With DFT-PBEsol, we obtain for AgFeO2 (P6_3/mmc) (spiral order, spins rotating in 90° steps) a maximum local spin moment of 1.074 μB and an energy referenced to the calculation started from parallel spins of 8.925 meV per Fe atom.
Calculations on ferberite (FeWO4) with DFT-HSE06 yield a maximum local spin moment of 3.671 μB. In experiments on it, the ordered moment is 4.75 μB (for Fe, at 30 K, by neutron diffraction, on a powder).
Calculations on CuFeBr2I2 (P1) (+2% isotropic strain within the (010) plane) with mTASK yield a maximum local spin moment of 3.948 μB.
With DFT (LDA), we obtain for MgNiC2O6 (R-3) a maximum local spin moment of 1.575 μB.
Calculations on Cd2CrAl3O8 (R-3m) with PBEsol+SOC yield a maximum local spin moment of 2.820 μB and a largest orbital moment magnitude on any atom of 0.025 μB.
Calculations on NaCrSe2 (P-3m1) (under 3 GPa pressure) with optPBE-vdW yield a maximum local spin moment of 2.964 μB, a magnetocrystalline anisotropy per atom (positive favours an easy axis over an easy plane) of 0.006 meV atom⁻¹, a magnetocrystalline anisotropy energy per unit volume (positive values favor an easy axis) of 0.046 MJ/m³ and an orbital magnetic moment of the most magnetic element of 0.005 μB. Measurements on NaCrSe2 (R-3m) at ambient pressure find an ordered moment of 2.3 μB (for Cr, neutron diffraction).
With mBEEF, we obtain for VMoO5 (P4/n) (remark: doubtful) a maximum local spin moment of 1.053 μB. When it is measured, the ordered moment is 0.41 μB (for V, 2 K, neutron powder diffraction).
Calculations on NiMoF6 (R-3) with SOGGA yield a maximum local spin moment of 1.504 μB.
Calculations on AuFeFBr3 (P1) with HSE06+D3 yield a maximum local spin moment of 4.013 μB.
Calculations on VSn4 (I-42m) with rMS-RPBEl (remark: doubtful) yield a maximum local spin moment of 1.793 μB.
With DFT-HSE06, we obtain for HNiOF (R3m) (spins up-up-down-down) a maximum local spin moment of 1.738 μB and a total energy relative to the ferromagnetically initialised calculation of 6.265 meV per Ni atom.
Calculations on Ca2CrVO6 (C2/m) with DFT-r2SCAN yield a maximum local spin moment of 2.636 μB.
Calculations on Ba2OsBiO6 (R-3) with PBEsol+SOC yield a maximum local spin moment of 1.733 μB and a largest orbital moment magnitude on any atom of 0.142 μB.
Calculations on Hf2TiVO8 (Pmm2) (at 1.5 GPa) with DFT-HSE06 yield a maximum local spin moment of 0.988 μB.
With rVV10, we obtain for C14H24N2NiO15P4 (C2/c) (+1% isotropic strain within the (001) plane) a maximum local spin moment of 1.592 μB.
Calculations on Rb2CoF6 (Fm-3m) with SCAN yield a maximum local spin moment of 3.457 μB.
With rev-vdW-DF2, we obtain for BiFeO3 (P4mm) (-1.2% [110] uniaxial strain) a maximum local spin moment of 3.651 μB, an E_strain of 1.168 meV atom⁻¹ and a uniaxial normal stress (compression negative) of -2.247 GPa. Experiment gives unstrained BiFeO3 (perovskite, R3c) an ordered moment of 3.7 μB (for Fe, neutron diffraction).
With DFT-r2SCAN, we obtain for CaFeTeO6 (P312) (UUD spin structure) a maximum local spin moment of 1.818 μB.
Calculations on half-Heusler VCoSb (tetrahedral magnetic structure) with rVV10 yield a maximum local spin moment of 1.001 μB and a total energy difference ΔE relative to the FM-initialised state of 42.92 meV per V atom.
With N12-SX, we obtain for CuV2O6 (P-1) a maximum local spin moment of 0.749 μB. In the lab, it shows an ordered moment of 0.7 μB (triclinic, for Cu, 0 K, powder neutron diffraction with NMR extrapolation).
With PBEsol+U, we obtain for NiSeO3 (Pnma) (remark: not the ground state) a maximum local spin moment of 1.758 μB. In experiments on it, the ordered moment is 2.11 μB (for Ni, 2.3 K, neutron powder diffraction).
Calculations on VFe3 (Pm-3m) with DFT-r2SCAN (remark: doubtful) yield a maximum local spin moment of 2.424 μB.
Calculations on NpCuS2 (P2_1/c) with DFT (LDA) yield a maximum local spin moment of 3.415 μB.
With DFT-HSE06, we obtain for H6FeO3F3 (R3m) (remark: not the ground state) a maximum local spin moment of 4.349 μB.
Calculations on RbCoO6Br (P312) with DFT-PBEsol yield a maximum local spin moment of 0.631 μB.
Calculations on Cu2MnSiS3Se (Cm) (with the lattice vectors of Cu2CdSiS3Se) with revTPSS yield a maximum local spin moment of 4.322 μB.
With DFT (LDA), we obtain for FeMoO4Cl (P4/nmm) a maximum local spin moment of 3.979 μB.
Calculations on Mg2MnSe3 (Imm2) (UUD spin structure) with DFT-r2SCAN yield a maximum local spin moment of 4.406 μB and an energy relative to the ferromagnetically initialized state of -23.35 meV per Mn atom.
Calculations on MnSn2TaO8 (Cmm2) with HSE12 yield a maximum local spin moment of 3.580 μB.
With HLE16, we obtain for Ba3NiO4 (R-3c) a maximum local spin moment of 1.238 μB.
With DFT-HSE06, we obtain for Mn3AsCl2Br (Pm) ((010)-plane biaxial strain: -1.5%, cell clamped out of plane) a maximum local spin moment of 4.542 μB.
Calculations on CoGa2S4 (I-4) (FM configuration) with LDA+U yield a maximum local spin moment of 2.380 μB.